When BaRuRhP2 in I-4m2, No. 119 is calculated with LAK, the heat of formation is -1.09 eV atom⁻¹.
We ran AM05 on In4SbPBi2 in I-4 and found that its excess enthalpy over a mechanical mixture of I-42d In2SbBi and I-42d In2PBi is 6.700 meV/atom.
We ran DFT (r2SCAN) on Mg2Zn2STe2Se in Pm and found that its crystal density is 4.231 g/cm^3, its ⟨dNN⟩ is 2.501 angstrom, its a-axis lattice constant is 7.343 angstrom, its lattice parameter b is 4.223 angstrom, its c lattice constant is 7.353 angstrom and its angle between the a and c axes of the conventional cell is 110.1 deg.
When AgGaS2 in P3m1, No. 156 is calculated with DFT-PBEsol, the calculated bandgap energy is 0.71 eV. As measured, AgGaS2 (I-42d) has a band gap of 2.7 eV.
We ran PBEsol+D3(BJ) on KMg2Cd2As3 in R-3m and found that its average volume per atom is 23.8 Å^3/atom.
We ran DFT (r2SCAN) on TiWZn4 in P4/mmm (remark: doubtful) and found that its ρ(300 K) is 14.4 micro-ohm cm.
When CuZn2GaS4 in I-4 is calculated with DFT-PBEsol, the average volume per atom is 18.7 Å^3/atom. In experiments on CuZn2GaS4 (I-42m), the volume is 19.03 Å³/atom (299 K, diffraction).
When ScZrRhCu in F-43m (+2.25% biaxial strain in the (001) plane, other dimensions held) is calculated with hybrid DFT (HSE06), the calculated bandgap energy is 0.00 eV.
When LiAgB2O4 in I-4, No. 82 is calculated with DFT (r2SCAN), the calculated bandgap energy is 3.19 eV.
We ran DFT (r2SCAN) on Y2WN4 in Fddd, No. 70 and found that its heat of formation is -1.45 eV atom⁻¹.
When Ta5Mo2 in R-3m, No. 166 is calculated with vdW-DF-cx, the D(E) averaged from about 0.2 eV below to about 0.2 eV above EF is 0.960 states/eV per atom.
When C15 NbCr2 in Fd-3m is calculated with LAK, the calculated bandgap energy is 0.00 eV.